Simulation summary

1. ordered Cs2AuP0.5As0.5 (space group Amm2): GGA-PBEsol calculated minimum direct band gap 0.790 eV
2. InBN2 (space group P-4m2), at 1.5 GPa: WC calculated minimum direct band gap 0.793 eV
3. ordered Mg0.5Zn0.5S0.25Te0.75 (space group Pmm2), +3% [100] uniaxial strain, lateral dimensions fixed: HSEsol calculated minimum direct band gap 2.017 eV
4. ScIn2AlN4 (space group Amm2), at 5 GPa: HSE calculated minimum direct band gap 2.498 eV
5. Zn2SrP2 (space group P-3m1): HSE06@PBE calculated minimum direct band gap 1.780 eV; vs expt.: smallest direct gap 1.89 eV (powder, diffuse reflectance)
6. InNaCs2I4 (space group P2/m): HSE calculated minimum direct band gap 3.614 eV
7. CaAuH3 (space group R3m): HSE12s calculated minimum direct band gap 2.726 eV, hole conductivity effective mass (directional harmonic mean) 0.569 m0
8. InAg2ScO4 (space group P-3m1): LDA (VWN) calculated minimum direct band gap 1.478 eV
9. BeLi2SiSe4 (space group I-4): SCAN0 calculated minimum direct band gap 4.476 eV
10. SnMg2S3O (space group Cm), +5.4% [001]/[010] shear strain: HSE calculated minimum direct band gap 1.333 eV, elastic strain energy 4.115 meV per atom, σ_shear 1.141 GPa
11. SnNaAs (space group R3m): r²SCAN calculated minimum direct band gap 0.970 eV; vs expt.: SnNaAs (P63mc): smallest direct gap 0.76 eV (powder, diffuse reflectance)
12. ScAl5N6 (space group P3m1), +3% biaxial strain in the (0001) plane, other dimensions held: M11-L calculated minimum direct band gap 3.454 eV
13. Zn5MgS3Se3 (space group P3m1): HSE calculated minimum direct band gap 2.802 eV
14. SrN3Br (space group P2_1/m), constrained to the SrN3Cl lattice: r²SCAN calculated minimum direct band gap 4.274 eV
15. ordered Cd0.5Zn0.5Se (space group P-4m2), biaxial ε_∥ = -1%, (001) plane: DFT-LDA calculated minimum direct band gap 0.691 eV; vs expt.: unstrained Cd0.5Zn0.5Se (alloy, F-43m): band gap 2.1 eV (experimental value quoted from Adachi's 2009 compilation)
16. CsSbTe2 (space group R3m): r2SCAN+D4 calculated minimum direct band gap 1.396 eV